We ran GGA-PBEsol on α-LaS2 (P21/c) and found that its volume is 22.2 Å³/atom. In experiments on LaS2 (Pnma), the volume is 22.93 Å³/atom (diffraction). When Ba₂SnF₆ (Immm) is calculated with GGA-PBEsol, the theoretical smallest direct gap is 4.423 eV. When Ca₃Cu₂O₅ (Immm) is calculated with GGA-PBEsol, the elastic Debye temperature is 564.0 K. We ran DFT-LDA on Al5P3O3 (Pmm2) and found that its mean electron effective mass is 0.35 m_e. We ran PET-OMat-S+D3(BJ) (machine-learned potential) on Sr₆GeO₈ (Fm3̄m) (remark: without LO-TO splitting) and found that its highest zone-center phonon frequency is 472 cm-1. When Ta₈Al (I4/mmm) (+1% biaxial strain in the (001) plane, other dimensions held) is calculated with DFT-LDA, the theoretical band gap is 0.00 eV. We ran GGA-PBEsol on RbK2ReO4 (I-4) (+0.8% biaxial strain in the (001) plane) (remark: without LO-TO splitting) and found that its highest zone-center phonon frequency is 848 cm-1. When Cs₂AgAuTiS₄ (C222) (at 0.5 GPa) is calculated with GGA-PBEsol (remark: without LO-TO splitting), the highest zone-center phonon frequency is 405 cm-1. When Al5N2P2As (R3m) (-3% uniaxial strain along [1-100]) is calculated with HSE06 hybrid DFT, the volume is 16.3 Å³/atom. When LaRhAl₅ (P4/mmm) is calculated with r2SCAN meta-GGA, the density is 4.628 g/cm³, the mean distance to the nearest neighbour is 2.706 Å, the lattice constant a is 4.361 Å, the lattice constant c is 7.108 Å and the mean distance from the Rh site to its 8 nearest neighbours is 2.555 Å. We ran DFT-LDA on Cd₂SSe (I4₁/amd) and found that its volume is 20.5 Å³/atom. When brownmillerite barium indate (+2.4% uniaxial strain along [100]) is calculated with GGA-PBEsol, the volume is 16.9 Å³/atom. Measurements on unstrained Ba2In2O5 (Ima2) find a volume of 16.97 Å³/atom (diffraction).